PET-MAD-S 1.6 (machine-learned potential) gives HfTi₂Pt₄As₄ (I-42m) a lowest zone-center optical phonon frequency (negative if imaginary) of 79.32 cm^-1, an orientation-averaged phonon thermal conductivity at room temperature of 6.085 W m⁻¹ K⁻¹, an in-plane (⊥ c) lattice thermal conductivity at room temperature of 6.493 W m⁻¹ K⁻¹, a κL along the c axis at room temperature of 5.271 W m⁻¹ K⁻¹ and a lattice thermal conductivity (κxx + κyy + κzz)/3 at room temperature with one isotope per element of 6.123 W m⁻¹ K⁻¹. Stillinger-Weber (force field) gives ordered Hg₀.₂₅Zn₀.₅Cd₀.₂₅S₀.₂₅Se₀.₇₅ (Cm) (+0.75% equibiaxial strain in (001)) a lowest zone-center optical phonon frequency (negative if imaginary) of 61.75 cm^-1. SOGGA predicts that ordered Sn₀.₅Si₀.₁₂₅Ge₀.₃₇₅ (Cm) has a lowest zone-center optical phonon frequency (negative if imaginary) of 32.84 cm^-1. r2SCAN+D3(BJ)-ATM gives ZnTe (P6₃mc) a lowest zone-center optical phonon frequency (negative if imaginary) of 17.56 cm^-1, an average high-frequency dielectric constant of 7.793 and a direction-averaged n(0) of 2.792. Measurements on ZnTe (F-43m) find an electronic permittivity of 7.28. Measurements on ZnTe (zincblende, F-43m) find a refractive index of 2.72 (at 2870 nm). DFT (PBEsol) predicts that RbLiMoO₄ (I-4) has a lowest zone-center optical phonon frequency (negative if imaginary) of 70.84 cm^-1, an average high-frequency dielectric constant of 2.642, a direction-averaged n(0) of 1.625 and a ne − no of 0.008. MACE-MPA-0 (machine-learned potential) gives Mg₄IrNiIn₂ (P-6m2) a lowest zone-center optical phonon frequency (negative if imaginary) of 57.47 cm^-1. r2SCAN meta-GGA predicts that rhombohedral LaGaO3 (R-3c) has a lowest zone-center optical phonon frequency (negative if imaginary) of 35.90 cm^-1, an orientation-averaged phonon thermal conductivity at room temperature of 3.530 W m⁻¹ K⁻¹, an in-plane (⊥ c) lattice thermal conductivity at room temperature of 3.241 W m⁻¹ K⁻¹, a κL along the c axis at room temperature of 4.107 W m⁻¹ K⁻¹ and a lattice thermal conductivity (κxx + κyy + κzz)/3 at room temperature with one isotope per element of 3.537 W m⁻¹ K⁻¹. r2SCAN meta-GGA predicts that Mg2SiO4 (Fd-3m) (-3.6% biaxial strain in the (001) plane) has a lowest zone-center optical phonon frequency (negative if imaginary) of 201.1 cm^-1, an average high-frequency dielectric constant of 2.885, a direction-averaged n(0) of 1.699 and a ne − no of 0.025. Experiment gives unstrained Mg2SiO4 (forsterite, Pnma) a size of the birefringence of 0.035 (at 589 nm). Experiment gives unstrained Mg2SiO4 (olivine) a refractive index of 1.651 (at 589 nm, mean index). DFT (PBEsol) gives ordered Mg₀.₅Zn₀.₅Se (P3m1) (P = 3 GPa) a lowest zone-center optical phonon frequency (negative if imaginary) of 44.68 cm^-1, an orientation-averaged phonon thermal conductivity at room temperature of 8.515 W m⁻¹ K⁻¹, an in-plane (⊥ c) lattice thermal conductivity at room temperature of 9.182 W m⁻¹ K⁻¹, a κL along the c axis at room temperature of 7.181 W m⁻¹ K⁻¹ and a lattice thermal conductivity (κxx + κyy + κzz)/3 at room temperature with one isotope per element of 8.871 W m⁻¹ K⁻¹. DFT (PBEsol) gives ordered Hf₀.₅Zr₀.₅O₂ (Cmmm) (P = 3 GPa) a lowest zone-center optical phonon frequency (negative if imaginary) of 102.1 cm^-1, an orientation-averaged phonon thermal conductivity at room temperature of 20.11 W m⁻¹ K⁻¹ and a lattice thermal conductivity (κxx + κyy + κzz)/3 at room temperature with one isotope per element of 20.30 W m⁻¹ K⁻¹. PET-MAD-S 1.6+D3(BJ) (machine-learned potential) predicts that WAlO₄ (C2/m) (+4.5% shear deformation between [100] and [010]) has a lowest zone-center optical phonon frequency (negative if imaginary) of 158.7 cm^-1. HSE06 hybrid DFT gives TaNb7 (P4/mmm) a lowest zone-center optical phonon frequency (negative if imaginary) of 97.92 cm^-1. r2SCAN meta-GGA gives ordered Ga₀.₅Al₀.₅Sb (C2/m) a lowest zone-center optical phonon frequency (negative if imaginary) of 42.28 cm^-1, an orientation-averaged phonon thermal conductivity at room temperature of 19.90 W m⁻¹ K⁻¹ and a lattice thermal conductivity (κxx + κyy + κzz)/3 at room temperature with one isotope per element of 20.34 W m⁻¹ K⁻¹. GAM predicts that Nb (Fddd) has a lowest zone-center optical phonon frequency (negative if imaginary) of 40.02 cm^-1. HSE06 hybrid DFT predicts that Cr₆N (P-31m) (using the Cr₆O cell parameters) has a lowest zone-center optical phonon frequency (negative if imaginary) of 52.70 cm^-1. Stillinger-Weber (force field) predicts that Cd₂HgSeTe₂ (Cm) (+3.38% shear deformation between [001] and [010]) has a lowest zone-center optical phonon frequency (negative if imaginary) of 55.76 cm^-1. MACE-MPA-0 (machine-learned potential) gives Pt₂AuZn₃ (P4/mmm) (P = 4.5 GPa) a lowest zone-center optical phonon frequency (negative if imaginary) of 50.66 cm^-1. HSE06 hybrid DFT gives MgCu₂In (P4/mmm) a lowest zone-center optical phonon frequency (negative if imaginary) of 37.48 cm^-1. DFT (PBEsol) gives CuZn₂GaTe₄ (I-42m) (-1.6% equibiaxial strain in (100)) a lowest zone-center optical phonon frequency (negative if imaginary) of 52.62 cm^-1. DFT (PBEsol) predicts that BaAg₂TiF₈ (P2/m) (P = 4 GPa) has a lowest zone-center optical phonon frequency (negative if imaginary) of 45.81 cm^-1, an average high-frequency dielectric constant of 3.237 and a direction-averaged n(0) of 1.799. r2SCAN meta-GGA gives Al₅N₂P₂Sb (R3m) (ε_[11-20] = +0.75%, uniaxial) a lowest zone-center optical phonon frequency (negative if imaginary) of 51.98 cm^-1. r2SCAN meta-GGA gives ordered Si₀.₅Sn₀.₂₅Ge₀.₂₅ (Cc) (ε_[001] = +2%, uniaxial) a lowest zone-center optical phonon frequency (negative if imaginary) of 80.50 cm^-1. DFT (PBEsol) gives Sr₂Ir₂AlSi (P4mm) (-3% equibiaxial strain in (001)) a lowest zone-center optical phonon frequency (negative if imaginary) of 103.5 cm^-1. DFT (PBEsol) predicts that HfMoN (P4/nmm) has a lowest zone-center optical phonon frequency (negative if imaginary) of 122.1 cm^-1, a phonon-limited basal-plane resistivity at room temperature of 15.96 μΩ cm, a ρph(300 K) along c of 17.95 μΩ cm, a λep of 0.433 and an electron mean free path at room temperature of 7.978 nm. r2SCAN+D3(BJ) gives Ti2SSeTe2 (Pm) (on the lattice of Hf2SSeTe2) a lowest zone-center optical phonon frequency (negative if imaginary) of 85.42 cm^-1. MACE-MPA-0+D3(BJ) (machine-learned potential) predicts that orthorhombic Sb2Se3 (Pnma) (+1% uniaxial strain along [001]) has a lowest zone-center optical phonon frequency (negative if imaginary) of 18.46 cm^-1. r2SCAN+D3(BJ)-ATM predicts that MgZn₅O₆ (P-3m1) has a lowest zone-center optical phonon frequency (negative if imaginary) of 69.54 cm^-1, an average high-frequency dielectric constant of 4.377 and a direction-averaged n(0) of 2.092. HSE06 hybrid DFT predicts that LaMoN₃ (Ama2) has a lowest zone-center optical phonon frequency (negative if imaginary) of 47.22 cm^-1. DFT (PBEsol) gives NbNi₆Sn (P4/mmm) a lowest zone-center optical phonon frequency (negative if imaginary) of 122.5 cm^-1. HSE12s predicts that MnGaGe (P4/nmm) (remark: doubtful) has a lowest zone-center optical phonon frequency (negative if imaginary) of 68.42 cm^-1. r2SCAN meta-GGA predicts that Ba₂TcH₇ (Cm) has a lowest zone-center optical phonon frequency (negative if imaginary) of 46.21 cm^-1. DFT (PBEsol) gives BaSiF6 (Fm-3m) a lowest zone-center optical phonon frequency (negative if imaginary) of -28.80 cm^-1, an average high-frequency dielectric constant of 1.822, a direction-averaged n(0) of 1.350 and a ne − no of 0.000.